First-principles data

formula  space group  case  method  computed band gap [eV]  experiment
rock-salt TiN  Fm-3m  at 2.5 GPa  DFT (PBEsol)  0.00  TiN (rock-salt (B1), Fm-3m) at ambient pressure: band gap 0 eV (a metal, no gap)
LaAuSn  P63mc  on the lattice of LaAuGe  r2SCAN+D3(BJ)-ATM  0.00  -
carbon  Fd-3m  P = 3 GPa  GW (G0W0@PBE)  5.58  C (diamond, Fd-3m) at ambient pressure: band gap 5.4 eV (298 K)
delafossite silver indium oxide  -  P = 8 GPa  DFT (PBEsol)  0.40  AgInO2 (R-3m): optical gap 2.1 eV (from a Tauc plot, at an unstated temperature, by diffuse reflectance, on a powder)
Zr2Ir  I4/mcm  -  r2SCAN meta-GGA  0.00  band gap 0 eV (a metal, no gap)
ScAlN2  P3m1  +2.4% biaxial strain in the (0001) plane  HSE06 hybrid DFT  4.04  -
zinc monoselenide  -  -  r2SCAN meta-GGA  1.94  band gap 2.67 eV (cubic, 300 K)
lead(II) titanate  P4mm  -  HSEsol  2.85  -